{"formula": "BiLiRb2", "sg": "Cmcm, no. 63", "xc": "PBEsol", "ΔEf [eV per atom]": -0.4}
{"formula": "MnCrNb2", "sg": "Fm-3m, no. 225", "case": "keeping the Nb2CrRu lattice", "xc": "LDA", "remark": "doubtful", "avg. Fermi velocity vF [10⁵ m/s]": 3.950}
{"formula": "GaZn2MgSr", "sg": "Imm2, no. 44", "xc": "r²SCAN", "lattice constant a [angstrom]": 4.380, "b-axis length [angstrom]": 4.456, "cell parameter along the c axis [angstrom]": 11.21, "calculated density [g/cm³]": 4.742, "average distance from each atom to its closest neighbor [angstrom]": 2.757}
{"formula": "Zr2NbIr2", "sg": "Immm", "xc": "r²SCAN", "arithmetic mean of the Voigt and Reuss shear moduli [GPa]": 48.95, "Hill-averaged Young's modulus [GPa]": 135.2, "Poisson's ratio (Voigt–Reuss–Hill average)": 0.381, "polycrystalline longitudinal sound velocity [km s⁻¹]": 4.717, "transverse wave speed cT in a polycrystalline solid [km s⁻¹]": 2.070, "Debye characteristic temperature from elastic data [K]": 259.9}
{"formula": "ordered Cs0.5Rb2.5AuBr2", "sg": "C2/m, no. 12", "case": "-1.5% (001) biaxial strain", "xc": "r²SCAN", "strain-induced change in total energy [meV/atom]": 0.924, "mean biaxial stress (tension positive) [GPa]": -0.232}
{"formula": "NbV3C4", "sg": "Pmmm", "xc": "LDA", "DOS within ~0.2 eV of EF [states/eV per atom]": 0.522}
{"formula": "MnCaCl6", "sg": "C2, no. 5", "xc": "GW (G0W0@r²SCAN)", "calculated energy band gap [eV]": 3.5}
{"formula": "Ni2ZnCa2", "sg": "C2/m, no. 12", "xc": "r²SCAN", "mean atomic volume [Å³ per atom]": 19}
{"formula": "HgAu2Cl2Br2", "sg": "C2, no. 5", "case": "keeping the Ag2HgCl2Br2 lattice", "xc": "PET-OMAD-S+D3(BJ) (machine-learned potential)", "softest optical mode frequency at q = 0 (negative if unstable) [1/cm]": -25.24}
{"formula": "AuRb5I4", "sg": "I4/mmm, no. 139", "xc": "r²SCAN", "mean atomic volume [Å³ per atom]": 49}
{"formula": "L13 CuPt3", "xc": "LDA", "DOS within ~0.2 eV of EF [states/eV per atom]": 0.860}
{"formula": "MoCo3", "sg": "I4/mmm", "case": "on the lattice of MoPt3", "xc": "LDA+SOC", "net magnetic moment μ [μB per atom]": 0.6}
{"formula": "InHfN2", "sg": "P4/mmm, no. 123", "xc": "PBEsol", "mean atomic volume [Å³ per atom]": 12}
{"formula": "Si6GeCSn4", "sg": "C2, no. 5", "xc": "HISS", "remark": "doubtful", "calculated energy band gap [eV]": 0.4}
{"formula": "TcKRb2O4", "sg": "I-4, no. 82", "xc": "PBEsol", "K0 [GPa]": 31}
{"formula": "Zn5MgSe6", "sg": "P3m1, no. 156", "xc": "MACE-MPA-0+D3(BJ) (machine-learned potential)", "ΔEf [eV per atom]": -0.8}
{"formula": "AlLi3P2", "sg": "Ibam, no. 72", "xc": "PBEsol", "transverse wave speed cT in a polycrystalline solid [km s⁻¹]": 3.518, "Debye characteristic temperature from elastic data [K]": 462.7}
{"formula": "MgHg2Zn2S5", "sg": "Imm2", "xc": "r²SCAN", "softest optical mode frequency at q = 0 (negative if unstable) [1/cm]": 12.51}
{"formula": "yavapaiite-type BaGeP2O8", "xc": "vdW-DF-cx", "mean atomic volume [Å³ per atom]": 13, "measured": "volume = 12.95 Å³/atom (293 K, diffraction)"}
{"formula": "HfAuGa", "sg": "F-43m", "xc": "PBEsol", "remark": "doubtful", "mean clamped-ion dielectric constant": 20.49, "κl,avg (300 K) [W m-1 K-1]": 16.44, "Tr(κL)/3 at 300 K with zero isotopic mass variance [W m-1 K-1]": 16.57, "isotropically averaged refractive index n(λ → ∞)": 4.527}
{"formula": "MgZn2CdS3Se", "sg": "Cm", "xc": "PET-OMAD-S (machine-learned potential)", "K0 [GPa]": 63}
{"formula": "VGe2", "sg": "I4/mmm", "xc": "SevenNet-0 (machine-learned potential)", "remark": "without LO-TO splitting", "highest-frequency Γ mode without LO–TO splitting [1/cm]": 195}
{"formula": "SbBr3", "sg": "P-1", "case": "at 2 GPa", "xc": "r²SCAN+D3(BJ)", "mean atomic volume [Å³ per atom]": 31, "measured": "SbBr3 (P212121) at ambient pressure: volume = 34.39 Å³/atom (diffraction)"}
{"formula": "GaCuC4PN3", "sg": "R3m, no. 160", "xc": "PBEsol", "remark": "doubtful: the cell and its end members may not have kept one structure", "mixing energy relative to CuGaC4N4 and CuGaC4P4 in the P-43m structure [meV/atom]": -29.44}